formula  space group  case  functional  remark  result  measured
Na2O  Fm-3m  -  GW (G0W0 from LDA)  -  theoretical band gap 3.86 eV  -
cesium cadmium cobalt fluoride Cs4CdCo3F12  C2, No. 5  -  PBE+U  -  ΔEf -2.67 eV atom⁻¹  -
Ga2InP3  P3m1  -  PET-OMAD-S (machine-learned potential)  -  V/N 21.9 Å³/atom  -
MnPS3 (manganese thiophosphate)  C2/m, No. 12  +1.6% biaxial strain in the (001) plane  HSE06 hybrid DFT  -  theoretical minimum vertical band gap 2.904 eV; maximum site-projected spin moment 4.461 μ_B  unstrained MnPS3 (C2/m): ordered moment 4.43 μB (for Mn, by neutron diffraction); unstrained MnPS3 (layered MPS3 structure, C2/m): band gap 2.94 eV (5 K, optical)
zinc blende ZnS  -  +3% biaxial strain in the (001) plane  PET-OMat-S (machine-learned potential)  -  strain-induced change in total energy 9.731 meV/atom; average of the two in-plane principal stresses (tension taken as positive) 2.473 GPa  -
ruthenium nickel silicide RuNiSi2  P2_1, No. 4  -  DFT (PBEsol)  -  shortest Ru–neighbor distance in the first coordination shell 2.365 Å; maximum first-shell Ru–neighbour separation r_max 2.904 Å  -
TiS2 (titanium disulphide)  P4_2/nmc, No. 137  at 4 GPa  DFT-LDA  -  theoretical band gap 0.00 eV  TiS2 (P-3m1) at ambient pressure: band gap 0.2 eV (approximate, degenerate semiconductor)
rubidium gold oxide RbAuO2  Cmcm, No. 63  -  DFT (PBEsol)  -  crystallographic density Dx 6.089 g cm⁻³; average distance from each atom to its closest neighbor 2.195 Å; lattice parameter a 4.715 Å; b 12.08 Å; unit-cell parameter c 6.020 Å; average Rb-site bond length (9 nearest neighbors) 3.099 Å  density 6.2 g/cm³ (KCuO2 type, X-ray diffraction), a = 4.56, b = 12.3, c = 5.96 Å (on the paper's own axes)
indium gold phosphide InAuP2  P-4m2, No. 115  -  PET-OMat-S (machine-learned potential)  without LO-TO splitting  ω_max(Γ) 320 cm-1  -
ordered W0.875Mo0.125  P-4m2, No. 115  +1.6% uniaxial strain along [001]  DFT (PBEsol)  -  D(E) averaged from about 0.2 eV below to about 0.2 eV above EF 0.331 states/eV per atom  -
cotunnite-type lead difluoride  -  +0.5% biaxial strain in the (010) plane  DFT (PBEsol)  -  CBM effective mass 0.87 mₑ  -
GeSi3  R3m  -  MACE-MPA-0 (machine-learned potential)  without LO-TO splitting  ω_max(Γ) 399 cm-1  Si0.75Ge0.25 (diamond-type random alloy, Fd-3m): highest zone-centre phonon 502 cm⁻¹ (film, 300 K, Raman scattering)
lanthanum silver oxide LaAgO2  R-3m, No. 166  -  PBE+D3  -  ΔEf -2.22 eV atom⁻¹  -
ordered Zr0.5Ti0.5C  P4/mmm, No. 123  -  DFT (PBE)  -  V/N 11.7 Å³/atom  -
cadmium vanadium oxide CdVO3  Cmcm, No. 63  started as Cmc21  revTPSS  doubtful: it includes the strain energy of another functional's geometry  ΔE (vs. Cmcm phase) -0.020 meV/atom  -
ordered NiP0.5As0.5  P-6m2, No. 187  +1% biaxial strain in the (0001) plane  DFT-LDA  without LO-TO splitting  ω_max(Γ) 336 cm-1  -
Si8C7Ge  Pm  +1% biaxial strain in the (100) plane  DFT (PBEsol)  -  theoretical band gap 0.00 eV  -
rock-salt InN  Fm-3m  -  DFT (PBE)  -  Voigt–Reuss–Hill shear modulus 93.86 GPa; Hill Young's modulus EH 234.4 GPa; stiffness matrix element C11 247.8 GPa; stiffness matrix element C12 109.4 GPa; stiffness matrix element C44 115.1 GPa; ν (Hill average) 0.249  -
ordered LiTa0.5Nb0.5O3  R3, No. 146  +4.5% uniaxial strain along [1-100], other dimensions held  PET-OMAD-S+D3(BJ) (machine-learned potential)  -  strain-induced change in total energy 13.05 meV/atom; σ_uniaxial (tensile > 0) 8.499 GPa  -
ZrSi3C2Ge2  R3m, No. 160  at 10 GPa  DFT (PBEsol)  -  V/N 13.8 Å³/atom  -
niobium rhenium sulfide NbReS4  -  2D sheet  DFT (PBEsol)  doubtful: the k-points may have missed a band edge, or a crossing of bands  CBM effective mass 0.81 mₑ  -
GeSiO4  P21/c  +0.5% uniaxial strain along [100]  DFT (PBE)  -  strain-induced change in total energy 0.211 meV/atom; σ_uniaxial (tensile > 0) 1.549 GPa  -
Al2O3 (aluminium oxide)  Pna2_1, No. 33  -1.2% biaxial strain in the (010) plane  r2SCAN meta-GGA  -  V/N 8.8 Å³/atom  unstrained Al2O3 (Pna21): volume 8.97 Å³/atom (diffraction)
InScN2  C2/m  -  PET-OMAD-S (machine-learned potential)  without LO-TO splitting  ω_max(Γ) 574 cm-1  -